Calculated properties

## Al2Co2FeIrTi2 (#115)
DFT-LDA results
magnetic moment: 0.00 μB/atom

## α-O2Te, +3% (001) biaxial strain
HSE results
lattice constant a: 5.008 Å
lattice constant c: 7.635 Å
density: 5.536 g/cm³
longest distance from O to its first shell of neighbours: 2.133 Å
strain normal to the (001) plane: -0.555 %
lab value: unstrained O2Te (P43212): a = 4.811, c = 7.613 Å (powder X-ray diffraction); unstrained O2Te (paratellurite, P41212): density = 6 g/cm³ (293 K)